Calculated properties

Cs3BrI2 (Cmmm), (100) surface, 15.7 Å film; PBEsol; EA 1.4 eV
ScAlSe3 (P3m1, no. 156), two-dimensional crystal, 1-layer slab; LDA (remark: doubtful); EA 3.4 eV
GaP (0001) (R-3m, no. 166), d_slab = 6.4 Å; LDA; EA 3.4 eV; vs expt.: GaP (F-43m): electron affinity 4 eV (300 K)
alpha-V2O5 (Pmmn, no. 59), two-dimensional crystal, 1-layer slab; r2SCAN+D3(BJ); EA 6.7 eV; vs expt.: V2O5 (Pmmn): electron affinity 6.46 eV
NaNO2 (110) (Imm2, no. 44), d_slab = 9.1 Å; revTPSS; EA 3.0 eV
GeAsSe, Va_Se⁰ defect in a sheet, 24 atoms per supercell; r²SCAN (remark: doubtful); EA 4.4 eV
chalcopyrite CuBS2 (110), d_slab = 7.1 Å; LDA; EA 4.0 eV
ilmenite-type MgSnO3 (0001), d_slab = 4.8 Å; BLYP+D3(BJ); EA 2.2 eV
Al3Sb2As (11-20) (P3m1, no. 156), d_slab = 6.4 Å; HSE06@PBE; EA 4.7 eV
rock-salt PbSe (001), d_slab = 18.6 Å; SCAN; EA 3.7 eV; vs expt.: PbSe (Fm-3m): electron affinity 4.2 eV
cubic Ag2O (Pn-3m), (111) surface, 8.1 Å film; HSE06; EA 4.2 eV
MgZnO2 (C2/m), (010) surface, 7.5 Å film; r²SCAN; EA 3.6 eV
SrF2 (Pnma), (010) surface, 7.5 Å film; PBE; EA 1.2 eV
rutile-type ZnF2 (110), d_slab = 13.3 Å; HSE06@PBE; EA 4.7 eV
2H-WS2, two-dimensional crystal, 1-layer slab; r2SCAN+rVV10; EA 3.9 eV; vs expt.: WS2 (R3m): electron affinity 3.62 eV (film, 1 layer, inverse photoemission with UPS)
InAlPAs (Cc), (010) surface, 8.2 Å film; RPBE; EA 3.7 eV